Computed values

Task: estimate the DFT (LDA) result for beta-PdBi2 (under biaxial strain of -1.2% in the (001) plane).
Answer: computed band gap Eg 0.00 eV
Experiment gives unstrained PdBi2 (β, I4/mmm) a band gap of 0 eV (a metal, no gap).

Q: What does hybrid DFT (HSE06) give for a 2D sheet of HfSeTe (under an in-plane biaxial strain of +1.5%)?
A: The computed band gap Eg is 0.42 eV.

Q: What does WC give for Ga2S2Te (space group I4/mmm)?
A: The computed band gap Eg is 0.00 eV.

Task: estimate the PBE0@PBE result for SnGeO2 (space group P4mm).
Answer: computed band gap Eg 1.96 eV

Q: What does optB88-vdW give for Ti2CaBaO6 (space group P4/mmm)?
A: The computed band gap Eg is 1.84 eV.

Q: What does DFT (LDA) give for GaB3N2P2 (space group Imm2)?
A: The computed band gap Eg is 1.17 eV.

Q: What does DFT (LDA) give for In3ScO6 (space group R3) (uniaxial [11-20] strain of -1%)?
A: The computed band gap Eg is 2.28 eV.

Task: estimate the hybrid DFT (HSE06) result for Hg5CdS6 (space group Pm).
Answer: computed band gap Eg 0.59 eV

Task: estimate the DFT (PBE) result for α-CrSr2O4 (space group I4/mmm).
Answer: computed band gap Eg 0.00 eV
When CrSr2O4 (I4/mmm) is measured, the band gap is 0.3 eV (film, in-plane optical conductivity).

Q: What does PBE+D3(BJ) give for InSbSeTe2 (space group R3m) (+0.75% uniaxial strain along [1-100])?
A: The computed band gap Eg is 0.00 eV.

Task: estimate the DFT (PBEsol) result for SnHf2O6 (space group P-3m1) (using the Hf2TiO6 cell parameters).
Answer: computed band gap Eg 3.22 eV

Task: estimate the r2SCAN+rVV10 result for cubic perovskite lanthanum cobaltite (under an applied pressure of 7.5 GPa).
Answer: computed band gap Eg 0.00 eV
In the lab, LaCoO3 (rhombohedral distorted perovskite, R-3c) at ambient pressure shows a band gap of 0.6 eV.

Task: estimate the DFT (PBE) result for Pb2SnSSe2 (space group Immm) (-1.5% uniaxial strain along [100]).
Answer: computed band gap Eg 0.00 eV

Task: estimate the DFT (LDA) result for MoW2HfN2 (space group P4mm).
Answer: computed band gap Eg 0.00 eV

Q: What does PBE0@PBE give for perovskite potassium tantalate?
A: The computed band gap Eg is 4.58 eV.
In the lab, KTaO3 (Pm-3m) shows a band gap of 3.6 eV (perovskite).

Q: What does r2SCAN+rVV10 give for rock-salt YSe (space group Fm-3m)?
A: The computed band gap Eg is 0.00 eV.
Experimentally, it has a band gap of 0 eV (a metal, no gap).

Q: What does PBE0@PBE give for Na2ClF (space group P4/mmm)?
A: The computed band gap Eg is 7.77 eV.

Task: estimate the hybrid DFT (HSE06) result for a 2D sheet of hafnium diselenide (using the HfS2 cell parameters).
Answer: computed band gap Eg 0.66 eV

Task: estimate the DFT (PBEsol) result for Zr2ScKO6 (space group Amm2).
Answer: computed band gap Eg 3.36 eV

Task: estimate the B3LYP result for SnGe3S4 (space group Pm) (remark: doubtful).
Answer: computed band gap Eg 1.09 eV
In the lab, Ge0.75Sn0.25S (Pnma) shows a band gap of 1.4 eV (nanostructure, diffuse reflectance).

Task: estimate the HSE03 result for InGaBi2 (space group R3m).
Answer: computed band gap Eg 0.00 eV

Task: estimate the hybrid DFT (HSE06) result for SiO2 (space group C2/c).
Answer: computed band gap Eg 7.33 eV
Experimentally, SiO2 (amorphous, fused silica) has a band gap of 9.0 eV (298 K).

Task: estimate the HSEsol result for InGaN2 (space group P3m1).
Answer: computed band gap Eg 1.36 eV
In experiments on In0.5Ga0.5N (alloy, wurtzite, P63mc), the band gap is 1.75 eV (film, 295 K, optical absorption).

Q: What does GW (G0W0 from PBE) give for rock-salt lithium chloride (space group Fm-3m) (under biaxial strain of -2% in the (001) plane)?
A: The computed band gap Eg is 9.18 eV.
Experimentally, unstrained LiCl (Fm-3m) has a band gap of 9.5 eV (approximate, exciton absorption not clearly separated, optical absorption).